Calculated properties

* Ni5CuBi2 (Amm2, No. 38): rSCAN (remark: doubtful: it includes the strain energy of another functional's geometry) ΔH_f 0.21 eV per atom
* KTiOSe (Pmm2): PBE ΔH_f -1.56 eV per atom
* PtNi3GeSi3 (Pm, No. 6): PW91 (remark: doubtful: it includes the strain energy of another functional's geometry) ΔH_f -0.45 eV per atom
* RbClF2 (R-3m, No. 166): PET-MAD-S 1.6 (machine-learned potential) ΔH_f -1.82 eV per atom
* WReS6 (P4/m): PBE (remark: doubtful: it includes the strain energy of another functional's geometry) ΔH_f -0.13 eV per atom
* GeTiO4 (P2_1/c, No. 14): PBE ΔH_f -2.29 eV per atom
* TiTaSi2 (Pmmm, No. 47): PBE ΔH_f -0.39 eV per atom
* ordered Hf0.25Ti0.75Si (Pmmm, No. 47): r²SCAN ΔH_f -0.49 eV per atom
* HfWCN (R3m, No. 160): r²SCAN ΔH_f -0.82 eV per atom
* TaNb2WCo8 (R3m), spins ferromagnetic: LAK (remark: doubtful: it includes the strain energy of another functional's geometry) ΔH_f 0.02 eV per atom
* LaAgSeTe (R3m, No. 160): LDA (remark: doubtful: it includes the strain energy of another functional's geometry) ΔH_f -1.03 eV per atom
* BaCO3 (R32): PBE+D3 (remark: doubtful: it includes the strain energy of another functional's geometry) ΔH_f -2.28 eV per atom [experiment: BaCO3 (witherite, Pnma): formation enthalpy = -1218.8 kJ/mol (298.15 K)]
* CsGaSeTe (Pmm2, No. 25): SevenNet-l3i5 (machine-learned potential) ΔH_f -0.73 eV per atom
* CoFeNi6 (Fm-3m, No. 225): PBEsol ΔH_f -0.03 eV per atom
* alpha-quartz GeO2 (P3_221, No. 154): PBEsol ΔH_f -1.66 eV per atom [experiment: formation enthalpy = -550 kJ/mol (298 K, thermochemical tables)]
* WSe3 (P6/mmm, No. 191): r²SCAN ΔH_f 0.15 eV per atom
* LaLuO3 (P3m1, No. 156): rSCAN ΔH_f -3.83 eV per atom
* In4AlAsSb4 (R3m, No. 160): PET-OMAD-S (machine-learned potential) ΔH_f -0.09 eV per atom
* EuNi9Ge4 (I4/mcm): PBE+U ΔH_f -0.35 eV per atom
* ordered ReS1.5Se0.5 (Cm, No. 8): r²SCAN+rVV10 (remark: doubtful: it includes the strain energy of another functional's geometry) ΔH_f -0.43 eV per atom
* Bi3Te2Se (P3m1, No. 156): PBE+D3(BJ) ΔH_f -0.24 eV per atom
* GeBi2Sb2Te7 (P-3m1, No. 164): LDA ΔH_f -0.17 eV per atom
* BiAlO3 (Imma): MACE-MPA-0 (machine-learned potential) ΔH_f -2.21 eV per atom
* LiB (P63/mmc): r²SCAN+rVV10 ΔH_f -0.22 eV per atom